rhombohedral MgCu2Zn2O5 [R3m], constrained to the MgCd2Zn2O5 lattice by DFT (r2SCAN) => mean distance to the nearest neighbour 2.018 Å, mean distance from the Cu site to its 4 nearest neighbours 2.067 Å
trigonal PtSnTe3S [P3m1] by rVV10 => lowest optical phonon at the zone centre (negative if imaginary) 31.84 cm⁻¹
Sc3HfZr2Ni6 [C2/m] by DFT (PBEsol) (remark: doubtful: the cell and its end members may not have kept one structure) => energy of mixing from ScZrNi2 and ScHfNi2 in the P4/mmm structure -0.329 meV/atom
monoclinic Cu2HgSiSTe2Se [Cm] by DFT (r2SCAN) => formation energy -0.3 eV per atom
NiAs-type CrS [P63/mmc], on the lattice of NbS by HSEsol (remark: doubtful; without LO-TO splitting) => highest zone-center phonon frequency 292 cm⁻¹
monoclinic SrTaP2O8 [C2/m], +2% (001) biaxial strain, out-of-plane dimension fixed by PET-OMAD-S (machine-learned potential) => energy relative to the unstrained cell 6.118 meV/atom, mean in-plane stress, positive in tension 3.512 GPa
rhombohedral Hf2TiS3Se3 [R3] by DD-PBE0+SOC => calculated band gap 0.5 eV
IrCu3 [I4/mmm] by PET-MAD-S 1.6 (machine-learned potential) => shear modulus (Hill average) 67.77 GPa, Young's modulus (Hill average) 181.8 GPa, elastic constant C11 238.0 GPa, elastic constant C12 157.1 GPa, elastic constant C13 172.2 GPa, elastic constant C33 235.5 GPa
cubic MnCo3 [Pm-3m] by DFT (r2SCAN) => volume 12 Å³ per atom
rhombohedral Sr2Sc [R-3m] by PET-MAD-S 1.6 (machine-learned potential) (remark: without LO-TO splitting) => highest zone-center phonon frequency 152 cm⁻¹
rhombohedral Sr2AuN [R-3m] by MACE-MPA-0 (machine-learned potential) => volume 25 Å³ per atom [experimental value: Sr2AuN (Cmcm): volume = 23.61 Å³/atom (diffraction)]
orthorhombic PdAuNiIn [Pmmm] by DFT (PBEsol) => density of states within about 0.2 eV of the Fermi level 0.269 states/eV per atom, mean Fermi velocity 4.211 10⁵ m/s, shear modulus (Hill average) 64.27 GPa, Young's modulus (Hill average) 171.0 GPa, Drude plasma energy (mean over directions) 3.559 eV, resistivity times mean free path, ρλ (mean over directions) 24.69 10⁻¹⁶ Ω m²